Experiment gives Fe0.5Co0.5 (Pm-3m) a saturation moment per atom of 2.42 μB (magnetization). When CoFe in R-3m is calculated with PBEsol, the magnetization M is 1.93 μ_B/atom.

When the (001) face of Cr2TiS4 in C2/m (thickness t = 5.3 Å) is calculated with AM05, the magnetization M is 0.46 μ_B/atom.

We ran rVV10 on ThCo2Si2 in I4/mmm and found that its magnetization M is 0.19 μ_B/atom.

When the (001) surface of Co3Se4 in C2/m (5.3 Å film) is calculated with LDA, the magnetization M is 0.10 μ_B/atom.

When CdAlCrS4 in Imma is calculated with PBE, the magnetization M is 0.43 μ_B/atom.

We ran PBE on Co2PtCu in Pmmm and found that its magnetization M is 0.97 μ_B/atom.

When a sheet of HfZrVSe6 in P3m1 (1 layer) is calculated with PBE+D3(BJ), the magnetization M is 0.20 μ_B/atom.

When the (11-20) face of RhCo in R-3m (thickness t = 6.6 Å) is calculated with PBE, the magnetization M is 1.36 μ_B/atom.

When MnCoNi2 in Pmmm is calculated with PBE (remark: doubtful), the magnetization M is 1.54 μ_B/atom.

When the (100) surface of rutile VO2 in P42/mnm (11.5 Å film) is calculated with LDA, the magnetization M is 0.33 μ_B/atom.

When the (110) face of MnCo3 in Pmmm (thickness t = 6.1 Å) is calculated with PBE, the magnetization M is 2.08 μ_B/atom.

When the (110) face of L21 Ni2MnIn (thickness t = 8.6 Å) is calculated with LDA, the magnetization M is 1.05 μ_B/atom.